{"compound": "tetragonal TiVCN", "space_group": "P4/mmm, no. 123", "system": "-2% [001] uniaxial strain", "method": "GFN1-xTB (tight binding)", "mean atomic volume [Å³/atom]": 8.7}
{"compound": "trigonal Mo2Nb2CN3", "space_group": "P3m1, no. 156", "method": "rev-vdW-DF2", "mean atomic volume [Å³/atom]": 10.6}
{"compound": "hexagonal diamond Si", "experimental value": "Si (Fd-3m): volume 20.02 Å³/atom (diffraction)", "method": "rVV10", "mean atomic volume [Å³/atom]": 20.6}
{"compound": "TiNbN2", "space_group": "Pmm2", "method": "DFT-PBEsol", "mean atomic volume [Å³/atom]": 10.1}
{"compound": "TeBr2", "space_group": "P42/mnm", "system": "at 2 GPa", "method": "r2SCAN+D3(BJ)", "mean atomic volume [Å³/atom]": 36.4}
{"compound": "tetragonal barium nickel sulfide BaNiS2", "space_group": "P4/nmm, no. 129", "system": "-2% [110] uniaxial strain", "experimental value": "unstrained BaNiS2 (P4/nmm): volume 21.82 Å³/atom (diffraction)", "method": "PET-MAD-S 1.6 (machine-learned potential)", "mean atomic volume [Å³/atom]": 21.3}
{"compound": "La2Sb", "space_group": "I4/mmm", "experimental value": "volume 32.32 Å³/atom (diffraction)", "method": "PET-OMAD-S (machine-learned potential)", "mean atomic volume [Å³/atom]": 31.7}
{"compound": "orthorhombic cadmium gallium selenide CdGa2Se4", "space_group": "Fmm2, no. 42", "experimental value": "CdGa2Se4 (I-4): volume 25.28 Å³/atom (diffraction)", "method": "PET-OMat-S (machine-learned potential)", "mean atomic volume [Å³/atom]": 26.8}
{"compound": "rhombohedral Ge7Si3", "space_group": "R3m, no. 160", "method": "GFN1-xTB (tight binding)", "mean atomic volume [Å³/atom]": 23.6}
{"compound": "orthorhombic tantalum niobium phosphide TaNbP2", "space_group": "Imm2, no. 44", "system": "ordered Imm2 structure with 50% unlike-atom pairs", "method": "SevenNet-0 (machine-learned potential)", "mean atomic volume [Å³/atom]": 16.1}
{"compound": "monoclinic tungsten molybdenum oxide W3MoO12", "space_group": "Cm, no. 8", "method": "DFT-r2SCAN", "mean atomic volume [Å³/atom]": 14.0}
{"compound": "tetragonal scandium indium nitride Sc2InN3", "space_group": "I4/mmm, no. 139", "method": "SevenNet-0 (machine-learned potential)", "mean atomic volume [Å³/atom]": 12.0}